SrPbZrTiO6 (I-4) was studied in HSE06 hybrid DFT, where its calculated energy gap equals 3.78 eV.
Within r2SCAN+rVV10, InGaN2 (P3m1) is found to have a calculated energy gap of 0.65 eV. When In0.5Ga0.5N (alloy, wurtzite, P63mc) is measured, the band gap is 1.75 eV (film, 295 K, optical absorption).
Within HSE06@PBE, SnZrHf2O8 (Cmmm, orthorhombic) (external pressure of 6 GPa) is found to have a calculated energy gap of 4.71 eV.
Within HSE06@PBE, beta-Sn3N4 (P6_3/m, hexagonal) is found to have a calculated energy gap of 1.30 eV. Experiment gives Sn3N4 (γ, spinel, Fd-3m) a band gap of 1.6 eV (direct, approximate).
cuprite (Cu2O) was studied in r2SCAN meta-GGA, where its calculated energy gap equals 0.71 eV. As measured, it has a band gap of 2.17 eV (300 K, direct).
Within PBE+D3(BJ), Sn3Cd3Zn2O8 (P4mm, tetragonal) (external pressure of 1 GPa) is found to have a calculated energy gap of 0.00 eV.
InAl7N8 (Cm) was studied in r2SCAN meta-GGA, where its calculated energy gap equals 3.76 eV.
Within vdW-DF, ScNaO2 (I4_1/amd, tetragonal) is found to have a calculated energy gap of 3.49 eV.
Mo4Te3 (R-3m, rhombohedral) was studied in HSE06 hybrid DFT, where its calculated energy gap equals 0.00 eV.
YInAlN3 (C2/m) was studied in HSE06@PBE, where its calculated energy gap equals 2.59 eV.
ZrCl4 (P2/c, monoclinic) (+0.75% (010) biaxial strain) was studied in HSE06@PBE, where its calculated energy gap equals 5.18 eV.
Within SCAN, paraelectric LiNbO3 (R-3c) is found to have a calculated energy gap of 2.98 eV. When LiNbO3 (trigonal, R3c) is measured, the band gap is 4.2 eV (single crystal).
Al3RuTi2 (I-4m2, tetragonal) (+2.4% biaxial strain in (001), no Poisson relaxation) was studied in GGA-PBEsol, where its calculated energy gap equals 0.00 eV.
Within r2SCAN meta-GGA, Pt4SiGe3 (Pm) (-0.5% biaxial strain in the (100) plane) is found to have a calculated energy gap of 0.00 eV.
Within HSE06 hybrid DFT, a 2D slab of WSSe (remark: doubtful: the step to a band edge, which was taken from another method's bands, may not hold here) is found to have a calculated energy gap of 2.44 eV.
ZrSi2O6 (C222, orthorhombic) (lattice fixed to that of GeSi2O6) was studied in GGA-PBE, where its calculated energy gap equals 4.50 eV.
Within optB88-vdW, Mo3VSe8 (Pmm2) is found to have a calculated energy gap of 0.00 eV.
Within r2SCAN+D3(BJ), C5Si7 (P3m1, trigonal) (external pressure of 6 GPa) is found to have a calculated energy gap of 0.00 eV.
TaTiBa2O6 (P4/mmm, tetragonal) (uniaxial strain ∥ [001]: +2.4%) was studied in GGA-PBE, where its calculated energy gap equals 0.00 eV.
Within HSE06 hybrid DFT, InN is found to have a calculated energy gap of 0.38 eV. Experimentally, InN (P63mc) has a band gap of 0.7 eV (photoluminescence).
Ga3In2PAs4 (R3m, rhombohedral) was studied in SCAN, where its calculated energy gap equals 0.17 eV.
Within HSE06 hybrid DFT, 1T-SnSe2 (P-3m1) (+2.25% uniaxial strain along [11-20], other dimensions held) is found to have a calculated energy gap of 0.75 eV. Experiment gives unstrained SnSe2 (P-3m1) a band gap of 1.0 eV.
Ti2N2ClBr (Pmm2, orthorhombic) (+0.75% (001) biaxial strain) was studied in HSE06 hybrid DFT, where its calculated energy gap equals 1.50 eV.
Within HSE06@PBE, Ga3Rb (I-4m2, tetragonal) (+2.4% biaxial strain in (100), no Poisson relaxation) (remark: doubtful: the step to a band edge, which was taken from another method's bands, may not hold here) is found to have a calculated energy gap of 0.27 eV.
ZrHfS2Se2 (P-3m1, trigonal) was studied in HSE06@PBE, where its calculated energy gap equals 0.97 eV.
Within PBE+rVV10L, NbYPb2O6 (Fm-3m, cubic) is found to have a calculated energy gap of 2.26 eV.
TaGeSi (P4mm) was studied in GGA-PBEsol, where its calculated energy gap equals 0.00 eV. Experimentally, TaGeSi (phase not stated) has a band gap of 0 eV (metallic, no gap).
AlInSb2 (P-4m2, tetragonal) (under +4.5% shear between [001] and [110]) was studied in GGA-PBE, where its calculated energy gap equals 0.56 eV.
tetragonal NbKO3 (uniaxial strain ∥ [110]: -1.5%) was studied in r2SCAN+D3(BJ)-ATM, where its calculated energy gap equals 2.03 eV.
VCrO4 (P-42_1m, tetragonal) (-1.2% (100) biaxial strain) was studied in PBEsol+U, where its calculated energy gap equals 0.46 eV. Measurements on VCrO4 (Cmcm) find an optical gap of 2.62 eV (from a Tauc plot for direct transitions, at room temperature, by optical absorption, on a pressed polycrystalline pellet).
Within GW (G₀W₀@PBEsol), tetragonal BaTiO3 (P4mm) is found to have a calculated energy gap of 3.41 eV. In the lab, it shows a band gap of 3.3 eV (n-type).
Within GGA-PBE, Co4GeSi3 (R3) (-1% uniaxial strain along [1-100]) is found to have a calculated energy gap of 0.00 eV.